defect chalcopyrite CdAl$_2$S$_4$ (space group I-4), +2.4% biaxial strain in the (110) plane / DFT-r2SCAN / theoretical lowest direct band-gap energy E$_{dir}$: 3.254 eV; vs measured: unstrained CdAl2S4 (tetragonal, I-4): band gap = 4.2 eV (approximate)
cubic PtCoSi (space group F-43m) / SevenNet-0 (machine-learned potential) / ΔE$_f$: -0.49 eV atom⁻¹
tetragonal MnF$_2$ (space group P4$_2$/mnm), on the lattice of NiF2 / WC / highest spin magnetic moment among all atomic sites: 4.201 Bohr magnetons; vs measured: unstrained MnF2 (rutile, P42/mnm): ordered moment = 5 μB (for Mn)
rhombohedral Mo$_4$Te$_3$ (space group R-3m) / DFT (LDA) / density of states within about 0.2 eV of the Fermi energy: 0.742 states/eV per atom
fluorite-type PtAl2 (space group Fm-3m) / DFT-PBEsol / density of states within about 0.2 eV of the Fermi energy: 0.391 states/eV per atom / ⟨v$_F$⟩: 9.979 10⁵ m/s
orthorhombic In$_4$PBi$_3$ (space group Amm2), +1% uniaxial strain along [010], other dimensions held / DFT-PBE / density of states within about 0.2 eV of the Fermi energy: 0.442 states/eV per atom
hexagonal AlCu (space group P-6m2), on the lattice of TiCu / DFT-r2SCAN / density of states within about 0.2 eV of the Fermi energy: 0.252 states/eV per atom / ⟨v$_F$⟩: 9.692 10⁵ m/s
tetragonal Cs$_2$LiBiBr$_6$ (space group P4/mmm) / PET-OMat-S (machine-learned potential) / polycrystalline shear modulus in the Voigt-Reuss-Hill approximation: 6.47 GPa / VRH-averaged elastic modulus E: 16.89 GPa / elastic modulus C$_{11}$: 42.50 GPa / elastic modulus C$_{12}$: 9.01 GPa / elastic modulus C$_{13}$: 7.27 GPa / elastic modulus C$_{33}$: 14.72 GPa
KScSn2O6 (space group P4/mmm) / MACE-MPA-0 (machine-learned potential) / ΔE$_f$: -1.96 eV atom⁻¹
tetragonal W$_7$Ta (space group P-4m2) / PET-OMat-S (machine-learned potential) / incompressibility: 273 GPa
monoclinic LuScTa$_2$O$_8$ (space group P2), -1.6% biaxial strain in the (001) plane / DFT-PBE / longest O–neighbour distance in the first coordination sphere: 2.244 angstrom / (001) out-of-plane strain: 1.298 %
half-Heusler MgNiBi (space group F-43m), at 3 GPa / DFT (LDA) (remark: without LO-TO splitting) / top zone-centre optical mode: 248 cm-1
cubic CdO (space group F-43m), -0.75% biaxial strain in the (001) plane / DFT (LDA) / lowest ω$_{opt}$(Γ) (< 0 if imaginary): 351.4 cm-1
monoclinic NiPtAg$_6$Cu$_8$ (space group Pm), +1.2% biaxial strain in the (010) plane / DFT-PBEsol / density of states within about 0.4 eV of the Fermi energy: 0.400 states/eV per atom / average in-plane normal stress (+ tensile, − compressive): 2.879 GPa
cubic Mn$_6$PbO$_8$ (space group Fm-3m) / DFT-r2SCAN / magnetization M: 1.73 Bohr magnetons per atom
zinc-blende AlP (space group F-43m), -1.6% uniaxial strain along [110] / DFT-PBEsol / mean atomic volume: 20.3 A^3/atom
orthorhombic PdAuSn$_8$ (space group C222) / DFT-PBE / length of lattice vector a: 6.625 angstrom / lattice constant b: 11.78 angstrom / lattice parameter c: 6.542 angstrom / crystal density: 8.151 g/cm^3 / average distance from each atom to its closest neighbor: 2.841 angstrom
tetragonal RbZn$_4$As$_3$ (space group P4/mmm), -1.6% uniaxial strain along [110] / DFT-HSE06 / theoretical energy band gap: 0.72 eV; vs measured: unstrained RbZn4As3 (P4/mmm): band gap = 0.58 eV (polycrystal, Arrhenius fit of intrinsic resistivity above 595 K)
tetragonal ordered PbS$_{0.5}$Se$_{0.5}$ (space group P4/mmm), +2.4% biaxial strain in the (110) plane / PET-OMat-S (machine-learned potential) / total energy per atom referenced to zero strain: 12.07 meV atom⁻¹ / average in-plane normal stress (+ tensile, − compressive): 2.597 GPa
VSeTe, ultrathin sheet / AM05 / magnetization M: 0.33 Bohr magnetons per atom
SbTaP2I2 (space group P-6m2) / LDA (VWN) / density of states within about 0.2 eV of the Fermi energy: 0.455 states/eV per atom
trigonal MnFePtNi$_9$ (space group P3m1), -0.8% biaxial strain in the (0001) plane / MACE-MPA-0 (machine-learned potential) / mean atomic volume: 11.5 A^3/atom
orthorhombic HfSO$_5$ (space group Pnma) / DFT-r2SCAN (remark: doubtful) / directionally averaged hole effective mass (harmonic mean): 1.639 m₀
monoclinic WMoS$_2$Se$_2$ (space group Pm), -4.5% biaxial strain in the (001) plane / SevenNet-l3i5+D3(BJ) (machine-learned potential) / lowest ω$_{opt}$(Γ) (< 0 if imaginary): 109.3 cm-1